Computed values

r2SCAN meta-GGA run on LiSbF6 (R-3) finished: volume per atom = 12.7 A^3/atom
r2SCAN+rVV10 run on Cu3NaSe2 (C2/m) finished: volume per atom = 17.8 A^3/atom
r2SCAN meta-GGA run on AlAgSeS (P3m1) finished: volume per atom = 19.9 A^3/atom
r2SCAN+rVV10 run on AuLiTe (F-43m) finished: volume per atom = 22.0 A^3/atom
r2SCAN meta-GGA run on InRhCa (Pnma) finished: volume per atom = 21.8 A^3/atom
r2SCAN meta-GGA run on Mn3Mg2Se3S2 (I4/mmm) finished: volume per atom = 19.1 A^3/atom
HSE06+D3 run on Mn3SeS2 (I4/mmm) finished: volume per atom = 17.6 A^3/atom
HSE06 hybrid DFT run on AlGaIn2O6 (P-6m2) finished: volume per atom = 11.2 A^3/atom
DFT (PBEsol) run on Au2Ga2Sb (I4/mmm) finished: volume per atom = 19.3 A^3/atom
HSE06 hybrid DFT run on TaBiSrBaO6 (P2_1) finished: volume per atom = 15.4 A^3/atom
r2SCAN+rVV10 run on InSb2S4Cl (P21/m) finished: volume per atom = 24.8 A^3/atom; vs measured: InSb2S4Cl (C2/m): volume 24.32 Å³/atom (293 K, diffraction)
r2SCAN+rVV10 run on PbTlTe2Cl2 (Cmcm) finished: volume per atom = 30.2 A^3/atom
r2SCAN+rVV10 run on KNa2NiSi3 (Cmcm) finished: volume per atom = 23.0 A^3/atom
r2SCAN+rVV10 run on SbB4As3O16 (P-4) finished: volume per atom = 11.6 A^3/atom
r2SCAN meta-GGA run on NbK2SbO6 (R-3m) finished: volume per atom = 12.6 A^3/atom
r2SCAN meta-GGA run on KIO3 (R3c) finished: volume per atom = 17.8 A^3/atom; vs measured: KIO3 (P1): volume 17.78 Å³/atom (diffraction)
r2SCAN meta-GGA run on NdNaO2 (I4_1/amd) finished: volume per atom = 15.4 A^3/atom
r2SCAN meta-GGA run on Hf5Al4 (P63/mcm) finished: volume per atom = 19.1 A^3/atom
HSE06 hybrid DFT run on Cu3K3P2 (R-3m) finished: volume per atom = 23.9 A^3/atom; vs measured: volume 23.53 Å³/atom (diffraction)
r2SCAN meta-GGA run on HgAu3Lu2 (P4mm) finished: volume per atom = 20.4 A^3/atom
r2SCAN meta-GGA run on CsLiMgAs (P-3m1) finished: volume per atom = 32.1 A^3/atom
DFT (PBEsol) run on YKGe4 (R-3m) finished: volume per atom = 24.8 A^3/atom
r2SCAN meta-GGA run on TbPO4 (Cmcm) finished: volume per atom = 12.2 A^3/atom; vs measured: TbPO4 (I41/amd): volume 12.13 Å³/atom (diffraction)
r2SCAN meta-GGA run on WBe3N4 (I-42m) finished: volume per atom = 8.9 A^3/atom
r2SCAN meta-GGA run on Pd6CeLi (Fm-3m) finished: volume per atom = 16.1 A^3/atom
HSE06+D3 run on Hf2CuSe4Br (P-3m1) finished: volume per atom = 23.2 A^3/atom
r2SCAN+rVV10 run on CsHBrCl (Ima2) finished: volume per atom = 31.4 A^3/atom
r2SCAN+rVV10 run on In6CdRb (P4/mmm) finished: volume per atom = 29.1 A^3/atom
r2SCAN meta-GGA run on MgAg5Zn4 (C2221) finished: volume per atom = 16.0 A^3/atom
r2SCAN meta-GGA run on Cu2ZrSc (Fm-3m) finished: volume per atom = 17.1 A^3/atom
r2SCAN meta-GGA run on Ti3Ba8SiS16 (Pm) finished: volume per atom = 27.6 A^3/atom
r2SCAN+rVV10 run on Na2NbO2N (Cmc21) finished: volume per atom = 14.1 A^3/atom